Calculated properties

We ran PBE on ordered NiGe₀.₂₅Si₀.₇₅ [R3, rhombohedral] and found that its DOS near EF (about ±0.4 eV) is 0.416 states/eV per atom.
When ordered PbS₀.₅Te₀.₅ [C2/m, monoclinic] is calculated with PBEsol, the mean atomic volume is 29.4 Å^3/atom.
We ran SCAN on germanium-site aluminum in a sheet of ordered Sn₀.₅Ge₀.₅S₂ (25% Al doping) (remark: doubtful) and found that its net spin magnetisation per cell is 0.302 μ_B and its maximum local spin moment is 0.015 μ_B.
We ran PBE+D3(BJ) on MgAl₂H₈ [P3̄m1, trigonal] and found that its formation energy per atom is -0.01 eV per atom. Experiment gives it a formation enthalpy of -80.33 kJ/mol (powder, Calvet microcalorimetry).
We ran revTPSS on a sheet of GeSe and found that its calculated Eg is 1.03 eV.
When Ga substituting for Sn (site 1 of 2) in MgCdSn2O6 [R3] (1 in 8) is calculated with vdW-DF-cx, the net spin magnetisation per cell is 0.981 μ_B and the maximum local spin moment is 0.105 μ_B.
When the (112̄0) surface plane of NbSiC₂ [R3m, rhombohedral] (4.8 Å thick film) is calculated with AM05, the calculated Eg is 0.00 eV.
We ran PBEsol on ordered CrMo₀.₂₅W₀.₇₅N₂ [P3̄m1, trigonal] (remark: doubtful) and found that its theoretical density is 11.23 g/cm^3, its ⟨dNN⟩ is 2.059 angstrom, its unit-cell parameter a is 5.542 angstrom, its c-axis lattice parameter is 5.381 angstrom, its average nearest-neighbor distance around Mo (CN = 6) is 2.159 angstrom and its average nearest-neighbor distance around W (CN = 6) is 2.153 angstrom.
When Cd2SeS [P-4m2] is calculated with PBE, the bulk elastic modulus is 50 GPa.
When the (110) surface plane of WMoN [I4₁md, tetragonal] (6.0 Å thick film) is calculated with PBEsol, the ⟨dNN⟩ is 1.994 angstrom, the separation of the film's two opposite outermost atomic planes is 4.865 angstrom and the minimum interatomic distance is 1.913 angstrom.
We ran PBEsol on a neutral Ge-on-Si antisite in GeSi2O6 [C2] (36-atom cell) and found that its mean outward NN displacement Δr around the defect is 0.113 angstrom and its maximum change in position of a host atom is 0.178 angstrom.
When Ga substituting for As in ThCr2Si2-type BaRu2As2 [I4/mmm] (1 in 10) is calculated with r2SCAN, the unit-cell parameter a is 4.203 angstrom, the c-axis lattice parameter is 12.13 angstrom, the mean distance between the dopant and its 4 nearest neighbours is 2.450 angstrom and the change in cell volume per atom is -0.279 %.
When the (100) surface plane of CoAsP [P2₁, monoclinic] (5.2 Å thick film) is calculated with PBE, the calculated Eg is 0.00 eV.
When a neutral tantalum antisite on the molybdenum site in TaMoS₂Se₂ [R3m, rhombohedral] (supercell size: 24 atoms, reference: pure elements) is calculated with r2SCAN+D3(BJ), the formation energy E_f is -0.69 eV.
We ran r2SCAN on nickel-site platinum in CoNiGeSi₃ [R3m, rhombohedral] (substituted fraction x = 1/4) (remark: doubtful: it includes the strain energy of another functional's geometry) and found that its substitution energy is -0.04 eV.
When the (112̄0) surface plane of high-pressure rhombohedral KO₃Cl (8.6 Å thick film) is calculated with r2SCAN, the VBM depth below vacuum is 6.78 eV.
We ran PBE+D3(BJ) on NbSnS₄ [P2/m, monoclinic] (remark: without LO-TO splitting) and found that its highest phonon wavenumber at q = 0 (without LO–TO splitting) is 331 cm-1.
We ran SevenNet-0 (machine-learned potential) on TaMoN₂ [P3̄m1, trigonal] (remark: without LO-TO splitting) and found that its highest phonon wavenumber at q = 0 (without LO–TO splitting) is 816 cm-1.
When TlBiSe2 [R-3m] is calculated with HSE03, the calculated Eg is 0.53 eV.
We ran PBEsol on the (112̄0) surface plane of CuPt-ordered InP₀.₅As₀.₅ [R3m, rhombohedral] (4.2 Å thick film) and found that its γ_surf is 0.51 J/m2.
When the (100) surface plane of PtPdGeSi [Pmn2₁, orthorhombic] (5.4 Å thick film) is calculated with optB88-vdW (remark: doubtful: it includes the strain energy of another functional's geometry), the γ_surf is 1.50 J/m2.
We ran LDA on CsCl-type RuSi [Pm-3m] and found that its DOS near EF (about ±0.4 eV) is 0.159 states/eV per atom.
We ran PBE on L12 Fe₃Pt and found that its net magnetic moment μ is 1.99 μB per atom. Experiment gives Fe0.75Pt0.25 (alloy, Fm-3m) a saturation moment per atom of 2.2 μB (magnetization).
When the (112̄0) surface plane of ordered Al₀.₅In₀.₅N [R3m, rhombohedral] (6.6 Å thick film) is calculated with PBEsol, the electron affinity is 4.33 eV.